{"formula": "Ba1 O6 W2", "sg": "C2/m, no. 12", "case": "Mn at the W position (Mn(W)), 1-in-8 replacement", "xc": "DFT-r2SCAN", "unit cell dimension a [Å]": 5.243, "unit-cell edge length b [Å]": 9.068, "unit-cell parameter c [Å]": 5.757, "average bond length at the dopant site (6 nearest neighbors) [Å]": 2.165, "relative change in mean atomic volume [%]": 0.385}
{"formula": "As8 Ga3 In5", "sg": "R3, no. 146", "case": "Pb at the Ga position (Pb(Ga)), 1-in-6 replacement", "xc": "BEEF-vdW", "remark": "doubtful: it includes the strain energy of another functional's geometry", "ΔE_sub [eV]": 0.69}
{"formula": "Al5 As6 Ga1", "sg": "C222, no. 21", "case": "Cd at the Al position (Cd(Al)) (site 1 of 3), 1-in-10 replacement", "xc": "SCAN", "calculated largest gap near EF [eV]": 1.458, "calculated electronic gap between occupied and empty levels [eV]": 0.000}
{"formula": "antifluorite Mg2Si", "case": "Ir at the Mg position (Ir(Mg)), 1-in-32 replacement", "xc": "LAK", "remark": "doubtful: the moment doesn't fit the electron count, so bands are partly filled on this k-mesh", "calculated electronic gap between occupied and empty levels [eV]": 0.000}
{"formula": "Magnéli phase Ti6O11", "xc": "r2SCAN+D3(BJ)-ATM", "average DOS within approximately ±0.4 eV of the Fermi level [states/eV per atom]": 0.422, "spin polarization near the Fermi level [%]": 53.04, "maximum local spin moment [Bohr magnetons]": 0.387}
{"formula": "MgHgZnCdS4", "sg": "Cm", "xc": "MS-B86bl", "calculated Eg [eV]": 1.32}
{"formula": "La3 O3 Se1", "sg": "R-3, no. 148", "xc": "PBEsol+D3(BJ)", "remark": "doubtful: it includes the strain energy of another functional's geometry", "heat of formation [eV per atom]": -3.17}
{"formula": "Au14ZnIn", "sg": "P4/mmm", "case": "neutral B interstitial, 32-atom cell", "xc": "DFT-r2SCAN", "max. displacement of host atoms [Å]": 0.208}
{"formula": "Pd12 Sc3 Zr1", "sg": "P4/mmm, no. 123", "xc": "r2SCAN+SOC", "average DOS within approximately ±0.4 eV of the Fermi level [states/eV per atom]": 0.530}
{"formula": "Be3 Cd2 Se7 Zn2", "sg": "Cm, no. 8", "case": "As at the Se position (As(Se)) (site 2 of 7), 1-in-21 replacement", "xc": "SevenNet-0 (machine-learned potential)", "ΔE_sub [eV]": 1.41}
{"formula": "Ni3 Zn4", "sg": "P63/m, no. 176", "case": "Au at the Zn position (Au(Zn)) (next to 9 Ni and 3 Zn), 1-in-16 replacement", "xc": "SG4", "average DOS within approximately ±0.4 eV of the Fermi level [states/eV per atom]": 0.615}
{"formula": "As4 Cd1 Ge2 Zn1", "sg": "I-4, no. 82", "xc": "DFT-PBEsol", "heat of formation [eV per atom]": -0.08}
{"formula": "Pt1 Y3", "sg": "Pnma, no. 62", "xc": "DFT-HSE06", "calculated Eg [eV]": 0.00}
{"formula": "Cr1 La2 O6(001)", "sg": "C2/c, no. 15", "case": "film thickness 16.0 Å", "xc": "DFT-HSE06", "valence band maximum below the vacuum level [eV]": 5.94}
{"formula": "Ag1 Ga6 Sn1", "sg": "P4/mmm, no. 123", "case": "neutral Sn vacancy (V(Sn)), pure-element reservoirs, 32-atom supercell", "xc": "PET-MAD-S 1.6 (machine-learned potential)", "E_form [eV]": -0.25}
{"formula": "Ag2 Ba1 F2 Sr1 Te2", "sg": "P4mm, no. 99", "case": "Pb at the Sr position (Pb(Sr)), 1-in-4 replacement", "xc": "PET-OMat-S (machine-learned potential)", "ΔE_sub [eV]": 3.60}
{"formula": "Ag1 Au2 Zn1(10-10)", "sg": "R-3m, no. 166", "case": "film thickness 8.4 Å", "xc": "vdW-DF-cx", "remark": "doubtful: the cells may differ in a second way, such as a distortion that only some of them made, so their differences needn't come from the stated change", "work function [eV]": 4.58}
{"formula": "Al2 C1 Ta3", "sg": "P4132, no. 213", "case": "Pb at the Al position (Pb(Al)), 1-in-8 replacement", "xc": "DFT-r2SCAN", "remark": "doubtful", "ΔE_sub [eV]": 2.50}
{"formula": "As1 Hf1 Pd1", "sg": "P-62m, no. 189", "xc": "rev-vdW-DF2", "calculated Eg [eV]": 0.00}
{"formula": "As5 B1 Ga2 In2", "sg": "Cm, no. 8", "case": "Ge at the As position (Ge(As)) (site 2 of 5), 1-in-15 replacement", "xc": "vdW-DF3-opt1", "remark": "doubtful: it includes the strain energy of another functional's geometry", "ΔE_sub [eV]": 0.75}
{"formula": "Ca1 Mn2 O6 Sn1", "sg": "R3, no. 146", "case": "Mg at the Mn position (Mg(Mn)) (site 2 of 2), 1-in-8 replacement", "xc": "r2SCAN+rVV10", "total spin moment per cell [Bohr magnetons]": 27, "maximum local spin moment [Bohr magnetons]": 4.053}
{"formula": "Ca1 Pt1 Si1", "sg": "P21/c, no. 14", "xc": "DFT-r2SCAN", "volume per atom [A^3/atom]": 19.9}
{"formula": "As3 F4 P1 Sr4", "sg": "Cm, no. 8", "xc": "DFT-r2SCAN", "mean separation ⟨d⟩ between arsenic and its 2 closest neighbors [Å]": 2.438, "mean separation ⟨d⟩ between phosphorus and its 2 closest neighbors [Å]": 2.341}
{"formula": "Co3 Mn1", "sg": "I4/mmm, no. 139", "xc": "PBEsol+SOC", "remark": "doubtful", "calculated Eg [eV]": 0.00}
{"formula": "Si1 Zr8", "sg": "I4/mmm, no. 139", "xc": "DFT-PBEsol", "heat of formation [eV per atom]": -0.18}
{"formula": "As3 N1 O2 Si4", "sg": "P1, no. 1", "xc": "B3LYP", "strong optical absorption onset E_onset at 10 μm⁻¹ [eV]": 3.549, "reflectivity at 589 nm [%]": 20.70, "refractive index at a wavelength of 589 nm": 2.670, "imaginary part of the refractive index at 589 nm": 0.000, "refractive index at a wavelength of 193 nm": 2.288, "imaginary part of the refractive index at 193 nm": 1.846}
{"formula": "CaRhSb2", "sg": "P4/nmm", "case": "(100) surface, 4.3 Å film", "xc": "vdW-DF3-opt1", "work function [eV]": 4.60}
{"formula": "Al1 Cu2 Ga1 Te4", "sg": "Fmm2, no. 42", "xc": "GW (G0W0@r2SCAN)", "calculated Eg [eV]": 0.91, "observed": "Al1 Cu2 Ga1 Te4 (alloy, I-42d): band gap 1.65 eV (film, optical absorption)"}
{"formula": "Mo3 V1(010)", "sg": "Immm, no. 71", "case": "film thickness 4.4 Å", "xc": "HSE12s", "work function [eV]": 4.47}
{"formula": "Rb1 S1 Tl1(11-20)", "sg": "P3m1, no. 156", "case": "film thickness 10.7 Å", "xc": "TASK", "valence band maximum below the vacuum level [eV]": 3.68}
{"formula": "C5 Hf3 Nb1 V1", "case": "thin film exposing the (010) face, slab thickness of about 9 Å, surface indexed in the ordered cell", "xc": "DFT-PBEsol", "unit cell dimension a [Å]": 3.177, "unit-cell edge length b [Å]": 15.83, "mean nearest-neighbour (NN) spacing [Å]": 2.167, "z_max − z_min of the atomic positions [Å]": 6.871}
{"formula": "A-site-ordered perovskite AgCu3V4O12", "case": "neutral Ag antisite on the vanadium site (Ag(V)), 40-atom supercell", "xc": "DFT-HSE06", "remark": "doubtful: a missing or small moment may come from starting with too little spin, or none", "average DOS within approximately ±0.4 eV of the Fermi level [states/eV per atom]": 0.290}